Calculated properties

tetragonal Al3Zr was studied in PBE0, where its cell volume per atom equals 17.2 A^3/atom. When Al3Zr (I4/mmm) is measured, the volume is 17.34 Å³/atom (diffraction).
orthorhombic BF4Na was studied in MS2, where its cell volume per atom equals 11.9 A^3/atom. Experiment gives it a volume of 12.11 Å³/atom (diffraction).
defect chalcopyrite HgIn2Te4 (I-4) was studied in HSE06+D3, where its cell volume per atom equals 33.3 A^3/atom. Experiment gives it a volume of 33.81 Å³/atom (diffraction).
Within r2SCAN, CuK2NbS4 (Fddd, no. 70) is found to have a cell volume per atom of 26.5 A^3/atom. In experiments on CuK2NbS4 (Fddd), the volume is 26.50 Å³/atom (diffraction).
FO5PbSeV (Pbca, no. 61) was studied in r2SCAN, where its cell volume per atom equals 14.5 A^3/atom. Measurements on it find a volume of 14.46 Å³/atom (293 K, diffraction).
bismoclite (BiClO) was studied in PBEsol, where its cell volume per atom equals 18.5 A^3/atom. In the lab, it shows a volume of 18.49 Å³/atom (293 K, diffraction).
fluorite O2U was studied in r2SCANh, where its cell volume per atom equals 13.6 A^3/atom. Experimentally, O2U (Fm-3m) has a volume of 13.63 Å³/atom (diffraction).
Within r2SCAN, CsLu7S11 (Cmce, no. 64) is found to have a cell volume per atom of 25.2 A^3/atom. Experiment gives CsLu7S11 (Cmce) a volume of 25.13 Å³/atom (293 K, diffraction).
Within HSE06, OsTe2 (Pa-3) is found to have a cell volume per atom of 21.8 A^3/atom. Measurements on it find a volume of 21.81 Å³/atom (diffraction).
N8Si5Sr2 (Pmn2_1, no. 31) was studied in PBEsol, where its cell volume per atom equals 12.1 A^3/atom.
livingstonite (HgS8Sb4) was studied in RPBE (remark: it relaxed far from the starting structure), where its cell volume per atom equals 41.1 A^3/atom. When it is measured, the volume is 24.64 Å³/atom (diffraction).
Within r2SCANh, delafossite CuInO2 is found to have a cell volume per atom of 13.6 A^3/atom. Measurements on it find a volume of 13.60 Å³/atom (diffraction).
Within r2SCAN+D4, hcp Sc is found to have a cell volume per atom of 24.7 A^3/atom. Measurements on it find a volume of 24.97 Å³/atom (diffraction).
Within rev-vdW-DF2, SiU3 (I4/mcm, no. 140) is found to have a cell volume per atom of 19.0 A^3/atom. Measurements on it find a volume of 19.77 Å³/atom (diffraction).
zincblende AlAs (F-43m, no. 216) was studied in PBEsol, where its cell volume per atom equals 22.9 A^3/atom. Experimentally, AlAs (F-43m) has a volume of 22.67 Å³/atom (diffraction).
B2Co3Lu (P6/mmm, no. 191) was studied in HSE06, where its cell volume per atom equals 10.9 A^3/atom. In the lab, it shows a volume of 10.77 Å³/atom (diffraction).
Cs2Ge3MgSe8 (P2_12_12_1, no. 19) was studied in PBE, where its cell volume per atom equals 35.0 A^3/atom. As measured, it has a volume of 30.95 Å³/atom (293 K, diffraction).
α-BeCl2 (Ibam, no. 72) was studied in vdW-DF-cx, where its cell volume per atom equals 23.1 A^3/atom. When BeCl2 (Ibam) is measured, the volume is 22.58 Å³/atom (diffraction).
Within vdW-DF2, Ag8GeS6 (Pna2_1, no. 33) (remark: it relaxed far from the starting structure) is found to have a cell volume per atom of 23.5 A^3/atom. When it is measured, the volume is 19.99 Å³/atom (diffraction).
Within vdW-DF3-opt2, NiWO4 (P2/c) is found to have a cell volume per atom of 10.6 A^3/atom. As measured, it has a volume of 10.65 Å³/atom (diffraction).
Within r2SCAN+D3, Nd2O7Zr2 (Fd-3m, no. 227) is found to have a cell volume per atom of 13.8 A^3/atom. As measured, it has a volume of 13.86 Å³/atom (diffraction).
Within MS2, B12H10O24Zn (P2_1/c, no. 14) is found to have a cell volume per atom of 9.0 A^3/atom. Experiment gives it a volume of 8.94 Å³/atom (296 K, diffraction).
Within B3LYP, tetragonal AuBr3Cs perovskite (I4/mmm, no. 139) is found to have a cell volume per atom of 40.6 A^3/atom.
hexagonal Ni2P was studied in B3LYP, where its cell volume per atom equals 11.3 A^3/atom. Experiment gives Ni2P (P-62m) a volume of 11.17 Å³/atom (diffraction).